Task: estimate the PET-MAD-S 1.6 (machine-learned potential) result for lutetium hexaboride in #221.
Answer: bulk modulus 169 GPa

Q: What does PET-OMat-S (machine-learned potential) give for TaCuAl₂ in #139?
A: The bulk modulus is 126 GPa.

Q: What does DFT (PBE) give for Au2CuSn3 in P63/mcm?
A: The bulk modulus is 74 GPa.

Q: What does SevenNet-l3i5 (machine-learned potential) give for PdNi₇Ge₇Si in #6?
A: The bulk modulus is 141 GPa.

Q: What does PET-OMat-S (machine-learned potential) give for In₃GaYN₅ in #160?
A: The bulk modulus is 120 GPa.

Q: What does DFT (PBEsol) give for Sc2GaAlN4 in P4/mmm?
A: The bulk modulus is 217 GPa.

Q: What does DFT (PBE) give for Li2BiAsF12 in P-1?
A: The bulk modulus is 13 GPa.

Q: What does PET-OMAD-S (machine-learned potential) give for Sr2YInTe5 in Cmc21?
A: The bulk modulus is 33 GPa.

Task: estimate the MACE-MPA-0 (machine-learned potential) result for Ta₆ZrSiC₄ in #187.
Answer: bulk modulus 243 GPa

Task: estimate the SevenNet-l3i5 (machine-learned potential) result for La2MnSiO6 in P-1 (remark: not the ground state).
Answer: bulk modulus 158 GPa

Task: estimate the DFT-LDA result for boron nitride in #187.
Answer: bulk modulus 155 GPa
Experimentally, BN (zincblende, F-43m) has a bulk modulus of 358 GPa.

Task: estimate the EAM (force field) result for L12 TiNi3 in Pm-3m.
Answer: bulk modulus 141 GPa

Q: What does PET-OMat-S (machine-learned potential) give for WRuN2 in Cc?
A: The bulk modulus is 217 GPa.

Task: estimate the PBEsol+D3(BJ) result for barium in #229.
Answer: bulk modulus 10 GPa
In experiments on Ba (Im-3m), the bulk modulus is 10.3 GPa (bcc, 298 K, annealed).

Q: What does DFT (r2SCAN) give for tetragonal rutile vanadium dioxide?
A: The bulk modulus is 245 GPa.
In experiments on VO2 (monoclinic M1, P21/c), the bulk modulus is 194 GPa (single crystal, 300 K, single-crystal XRD equation of state).

Q: What does DFT (PBEsol) give for Cd₂SeTe in #156?
A: The bulk modulus is 46 GPa.